DFT results

formula	symmetry	case	functional	remark	result	experiment
half-Heusler NiScSb	-	(110) slab, film thickness 10.7 Å	PBE0	-	computed band gap 0.92 eV	bulk NiScSb (F-43m): band gap 0.38 eV (Arrhenius fit of resistivity)
aluminium	Fm-3m	(111) slab, film thickness 7.0 Å	GGA-PBE	-	mean nearest-neighbor separation 2.853 Å; vertical distance between the film's topmost and bottommost nuclei 4.655 Å; shortest interatomic distance 2.853 Å	-
HfZrTi2O8	Cmm2	P substituting for O (site 2 of 4), 6.25% P	GGA-PBEsol	-	computed largest spacing between adjacent energy levels near the Fermi level 0.796 eV; computed ε(lowest unoccupied) − ε(highest occupied) 0.346 eV	-
PbFCl	P6_3/mmc	-	r²SCAN	-	a 4.226 Å; c 8.180 Å; crystal density 6.869 g/cc; mean nearest-neighbor separation 2.688 Å; shortest interatomic distance 2.440 Å	PbFCl (tetragonal, P4/nmm): density 7.05 g/cm³ (298 K)
CuPtHf2	-	slab model of the (110) surface, thickness of about 9 Å, with substitution of the outermost Cu by Mn	r²SCAN	-	density of states within about 0.2 eV of the Fermi energy 0.709 states/eV per atom	-
Ga2TeSe	P6_3mc	nanosheet, 1L	r2SCAN+D3(BJ)	-	mean nearest-neighbor separation 2.497 Å; vertical distance between the top and bottom atoms 4.845 Å; a 3.916 Å	-
C	-	B substituting for C in a sheet, 3.12% B	GGA-PBE	doubtful: the moment doesn't fit the electron count, so bands are partly filled on this k-mesh	net spin magnetic moment per cell 0.556 Bohr magnetons; largest on-site spin moment 0.018 Bohr magnetons	-
titanium(II) selenide	-	slab model of the (100) surface, thickness of about 10 Å, with substitution of the outermost Se by S	GGA-PBEsol	-	density of states within about 0.2 eV of the Fermi energy 0.806 states/eV per atom	-